First-principles data

At the DFT-HSE06 level, the (110) face of cubic intermetallic IrCoCuAl (space group F-43m, No. 216) (4.1 Å thick film) shows a work function φ of 4.7 eV. According to HSE12, the (10-10) face of hexagonal intermetallic V2W (space group P63/mmc, No. 194) (12.7 Å thick film) has a work function φ of 4.5 eV. At the DFT-r2SCAN level, the (101) surface of Hf5Fe4Cu (space group P4/mmm) (9.1 Å film) shows a work function φ of 3.9 eV. According to mBEEF, the (100) face of orthorhombic intermetallic NbWMo4 (space group Cmm2, No. 35) (6.3 Å thick film) has a work function φ of 3.8 eV. According to DFT-PBEsol, the (100) surface of Sc5Si2Te2 (space group Cmce) (14.2 Å film) has a work function φ of 3.8 eV. According to DFT-r2SCAN, P substituting for Se in a sheet of SnSe2 (1 in 24) has a work function φ of 6.3 eV. According to DFT (LDA), a sheet of PtTe2 (space group P63mc) (2 layers) has a work function φ of 4.5 eV. Experiment gives PtTe2 (1T, P-3m1) a work function of 4.65 eV (single crystal, (001) face, ultraviolet photoelectron spectroscopy). At the AM05 level, the (10-10) surface of La6Co2Ni (space group P-31m) (11.9 Å film) shows a work function φ of 2.0 eV. At the DFT-r2SCAN level, a thin (100)-oriented layer of intermetallic LaAg4Al2 (slab thickness of about 10 Å, surface indexed in the ordered cell) shows a work function φ of 3.8 eV. According to DFT-PBEsol, the (010) face of orthorhombic intermetallic TiTa2Mo (space group Immm, No. 71) (9.2 Å thick film) has a work function φ of 4.7 eV. At the DFT-HSE06 level, the (001) face of orthorhombic intermetallic Zr2Sn (space group Pnma, No. 62) (9.1 Å thick film) shows a work function φ of 3.2 eV. At the DFT-PBEsol level, the (010) face of orthorhombic titanium vanadium carbide (TiV2C2) (space group Immm, No. 71) (6.0 Å thick film) shows a work function φ of 4.1 eV. According to DFT-HSE06, the (311) face of cubic copper germanide (Cu3Ge) (space group Pm-3m, No. 221) (6.6 Å thick film) has a work function φ of 4.5 eV. As measured, Cu3Ge (Pmmn) has a work function of 4.47 eV (epitaxial film on sapphire, average value, Kelvin probe force microscopy). According to HISS+SOC, the (11-20) surface of Au2SnSb (space group R3m) (10.3 Å film) has a work function φ of 4.6 eV. At the optB88-vdW level, the (001) face of orthorhombic intermetallic HfTi5In6 (space group Immm, No. 71) (19.0 Å thick film) shows a work function φ of 4.2 eV. According to DFT-PBEsol, the (10-10) face of trigonal rhodium gallium germanide (Rh2Ga2Ge) (space group P-3m1, No. 164) (14.3 Å thick film) has a work function φ of 4.6 eV. According to DFT-PBEsol, the (001) face of wolframite-type FeVO4 (space group P2/c, No. 13) (7.1 Å thick film) (remark: not the ground state) has a work function φ of 5.9 eV. According to DFT-r2SCAN, a thin (101)-oriented layer of intermetallic Mg3Zr4 (around 9 Å thick, {771} surface in the parent cubic setting, substitutional Li on the outermost Mg sites) has a work function φ of 3.3 eV. At the DFT-r2SCAN level, a thin (110)-oriented layer of intermetallic PtAu3 (slab thickness ca. 8 Å, Miller indices {100} referred to the underlying cubic lattice) shows a work function φ of 5.3 eV. According to HISS, the (001) face of monoclinic RuAsSe (space group P21/c, No. 14) (14.1 Å thick film) (remark: doubtful) has a work function φ of 5.1 eV. At the rMS-RPBEl level, the (10-10) face of hexagonal scandium iridium antimonide (Sc6IrSb2) (space group P-62m, No. 189) (6.6 Å thick film) shows a work function φ of 3.0 eV. At the DFT-PBEsol level, the (110) face of tetragonal intermetallic PdNi3 (space group P4/mmm, No. 123) (5.5 Å thick film) shows a work function φ of 5.0 eV. According to DFT-r2SCAN, the (10-11) surface of Pd2AuSn4 (space group R-3m) (7.5 Å film) has a work function φ of 4.4 eV. At the HISS level, the (001) face of tetragonal titanium nickel phosphide (TiNi4P2) (space group P42/mnm, No. 136) (3.5 Å thick film) shows a work function φ of 5.0 eV. According to r2SCAN+rVV10, the (110) surface of Sc3BC3 (space group P4/mmm) (7.0 Å film) has a work function φ of 3.7 eV. At the DFT-r2SCAN level, a (010) film of TiTaO4 (about 11 Å thick (on the ordered crystal's own axes), with S for the outermost O) shows a work function φ of 5.2 eV. At the DFT (LDA) level, the (10-10) surface of Y2SnN (space group P63/mmc) (15.1 Å film) shows a work function φ of 3.4 eV. At the rev-vdW-DF2 level, the (101) face of L10 VRh (10.8 Å thick film) (remark: doubtful: the cells may differ in a second way, such as a distortion that only some of them made, so their differences needn't come from the stated change) shows a work function φ of 4.7 eV. According to DFT-HSE06, the (010) surface of Sc3Hf2ZrN6 (space group C2/m) (14.3 Å film) has a work function φ of 2.4 eV. At the HSEsol+SOC level, the (100) face of monoclinic intermetallic Zr2NiCu (space group P21/m, No. 11) (9.9 Å thick film) shows a work function φ of 3.9 eV. According to N12, a thin (11-20)-oriented layer of intermetallic InGa4Bi (t ≈ 7 Å, outermost Ga atoms replaced with Sn) has a work function φ of 3.4 eV. According to DFT-PBEsol, the (10-11) face of hexagonal zirconium chromium germanide (ZrCr6Ge6) (space group P6/mmm, No. 191) (3.8 Å thick film) has a work function φ of 4.6 eV.